DFT results

| Compound | Symmetry | Case | Method | Remark | Result | expt. |
|---|---|---|---|---|---|---|
| c-BP | - | Na interstitial (Na_i), q = +1, without phonon-carrier scattering | PBEsol (partly with r²SCAN force constants) + T-matrix and Boltzmann transport | the same calculation in r2SCAN missed its lab check on dopants that give free carriers | lattice thermal conductivity at 300 K (1e17 defects/cm³) 495 W/(m K); lattice thermal conductivity at 300 K (1e18 defects/cm³) 487 W/(m K); lattice thermal conductivity at 300 K (1e19 defects/cm³) 426 W/(m K); lattice thermal conductivity at 300 K (1e20 defects/cm³) 244 W/(m K); lattice thermal conductivity at 300 K (1e21 defects/cm³) 95.3 W/(m K) | - |
| c-boron nitride | - | zinc atom occupying a boron lattice site, charge -1, no free-carrier scattering, 1e20 defects/cm³ | HSE06 (partly with r²SCAN force constants) + T-matrix and Boltzmann transport | the same calculation in r2SCAN missed its lab check on dopants that give free carriers; the defect's scattering is probably a little low | lattice thermal conductivity at 200 K 559 W/(m K); lattice thermal conductivity at 400 K 327 W/(m K); lattice thermal conductivity at 600 K 278 W/(m K) | - |
| Pca2_1 Hf0.5Zr0.5O2 (001) slab in vacuum (6 cation layers) | - | polar axis c, Hf and Zr in alternate planes, with 1 × (3 O replaced by 2 N) on each face per 26 Å² cell, faces named by its polarization as cut | r²SCAN+rVV10 | not checked against measurements | energy of the crystal that it was cut from relative to the bulk monoclinic (P21/c) phase 39.3 meV per cation | - |
| ionization of the monoanion [Ge(C6H5O7)(OH)2(H2O)]⁻ to the dianion [Ge(C6H4O7)(OH)2(H2O)]²⁻ and H⁺ in aqueous media | - | ligand, in any protonation state: citrate | ωB97M-V/C-PCM//B3LYP-D4 with no outer waters and a literature proton hydration energy | the same calculation in ωB97M-V/SMD missed its lab check | pKa at 25 °C 6.6 | - |
| pair of neutral Ni and Hf atoms in vacuum | - | head-on approach along the lowest potential curve found, at the stated c.m. energy | scalar-relativistic PBE0 | not checked against measurements; lacks spin-orbit coupling, which matters here | distance of closest approach (at 1 eV) 1.696 Å; distance of closest approach (at 3 eV) 1.614 Å; distance of closest approach (at 10 eV) 1.459 Å; distance of closest approach (at 30 eV) 1.274 Å; distance of closest approach (at 100 eV) 1.049 Å | - |
| Nb segregant at the Σ3 (111)[1-10] STGB in bcc Mo | - | solute at the Mo site with the most free volume, 1 atom per 0.69 nm² | DFT-r2SCAN | this method missed its lab check | segregation energy from a substitutional site in bulk Mo (negative if bound) -0.06 eV | - |
| Te-substituted 3C-SiC (F-43m, 1.56% of the C sublattice, dopant concentration 7.6×10²⁰ cm⁻³) | - | periodically repeated neutral impurity with -43m point symmetry, at the pure host's r2SCAN lattice constants | DFT-r2SCAN | not checked against measurements | mean nearest-neighbor distance of Te 2.350 Å; displacement of Te from the lattice site 0.00 Å; mean nearest-neighbor distance of the replaced atom in the undoped host 1.887 Å | - |
| OH-terminated amorphous HfO2 (6.7 OH nm⁻²) | - | (cyclopentadienyl)tris(dimethylamido)hafnium adsorbed on a full inhibitor layer of CF3COOH (bound by CF3COOH + OH* → C2O2F3* + H2O; 4.2 per nm²), A = 1.19 nm² per cell | transition-state theory on r²SCAN+rVV10 | not checked against measurements; one patch of a glass that a learned potential made; with estimated vibrations | Arrhenius activation energy of molecular desorption (250 °C) 0.65 eV; log10 of the prefactor of molecular desorption in s⁻¹ (250 °C) 19.1; log10 of the rate constant of molecular desorption in s⁻¹ (150 °C) 11.4; log10 of the rate constant of molecular desorption in s⁻¹ (250 °C) 12.9 | - |
| β-Si3N4 | - | - | r²SCAN+rVV10//rev-vdW-DF2 | not checked against measurements; has imaginary modes | energy of formation -1.33 eV per atom | formation enthalpy = -1.226 eV/atom (powder, 298.15 K, fluorine combustion calorimetry) |
| (111) SrTiO3/CaTiO3 perovskite SL | - | 1 and 1 cation planes in turn, stress-free, space group Pmn21, pseudocubic axes a ≤ b ≤ c | DFT-PBEsol | not checked against measurements; the cell is polar, so this may be a frozen ferroelectric's response; omits the quantum motion that keeps real SrTiO3 non-polar | ionic polarization from formal charges 10.1 μC/cm² | - |
| wurtzite GaN | P63mc | Ir on Ga's site, net spin 0 μB at charge +2 and 1 μB at charge +1 | HISS | such values missed their lab check | relaxation energy (charge +2, from the geometry of charge +1) 0.69 eV; Huang Rhys factor (charge +2, from the geometry of charge +1) 15; effective phonon energy (charge +2, along the +2/+1 configuration coordinate) 42 meV; relaxation energy (charge +1, from the geometry of charge +2) 0.73 eV; Huang Rhys factor (charge +1, from the geometry of charge +2) 15; effective phonon energy (charge +1, along the +2/+1 configuration coordinate) 43 meV | - |
| aqueous cleavage of the Si-O bond of Si(CH(CH3)2)(OH)2-OSiH3 (a cluster model of a low-k film or a silane's monolayer) by HF with H3O⁺ | - | associative route in 1 M pre-associated etchant with 3 extra explicit solvent waters | LC-ωPBE-D3(BJ)/SMD//B3LYP-D4 | this method missed its lab check | Gibbs energy barrier at 25 °C (largest rise from the reactants or any minimum reached first) 72.4 kJ/mol; log10 of the Eyring rate per bond in s⁻¹ (25 °C, 1 mol/L of preassociated etchant) 0.1 | - |